We ran DFT-PBEsol on the (100) surface plane of dinickel silicide (Ni2Si) in P4/nmm (t_film = 8.5 Å) and found that its surface energy is 2.13 J/m2.
When ZrNiCuSi2 in I-4m2 is calculated with DFT (r2SCAN), the ΔEf is -0.70 eV/atom.
We ran DFT (r2SCAN) on the (110) surface of LiNbFeSn in F-43m (4.3 Å film) and found that its maximum site-projected spin moment is 2.846 Bohr magnetons.
We ran DFT (r2SCAN) on the (10-10) surface of AcTlSe2 in R-3m (13.0 Å film) and found that its calculated bandgap is 1.70 eV.
When a (110) film of Ni4Zn (about 12 Å thick ({210} on the underlying cubic axes), with Pt for the outermost Ni) is calculated with BEEF-vdW, the DOS within ~0.2 eV of EF is 1.222 states/eV per atom, the spin polarisation of the electronic states near the Fermi level is -58.10 % and the maximum site-projected spin moment is 0.481 Bohr magnetons.
We ran PBEsol+D3 on a neutral Rb vacancy in CsRbAgSb in P21/m (32-atom cell, from the pure elements) (remark: doubtful: it includes the strain energy of another functional's geometry) and found that its energy of formation is 2.04 eV.
When a Pb-on-Si substitution (Pb_Si) in cadmium silicon phosphide chalcopyrite (1-in-8 replacement) is calculated with hybrid DFT (HSE06), the calculated width of the largest electronic gap close to EF is 1.978 eV and the calculated HOMO-LUMO gap is 1.978 eV. When undoped CdSiP2 (I-42d) is measured, the band gap is 2.2 eV.
We ran WC on Sr2Mg6Zn3(10-10) surface in P-62m (t_film = 22.1 Å) (remark: doubtful) and found that its DOS within ~0.2 eV of EF is 0.597 states/eV per atom.
When a Be-on-Ir substitution (Be_Ir) in rutile-type iridium oxide (1-in-8 replacement) is calculated with hybrid DFT (HSE06), the DOS within ~0.4 eV of EF is 0.313 states/eV per atom.
We ran DFT-PBEsol on tetragonal ruthenium sesquisilicide and found that its cell volume per atom is 13.6 Å^3/atom. Experimentally, Ru2Si3 (P-4c2) has a volume of 13.47 Å³/atom (diffraction).
When a sheet of BSe in P-3m1 (2 layers) is calculated with HSEsol (remark: doubtful: the cell may not be fully relaxed), the calculated direct gap Eg,dir is 3.902 eV.
When a neutral W-on-Se antisite (site 1 of 4) in TaW3Se8 in Imm2 (24-atom cell) is calculated with r2SCAN+D3(BJ), the DOS within ~0.4 eV of EF is 0.091 states/eV per atom.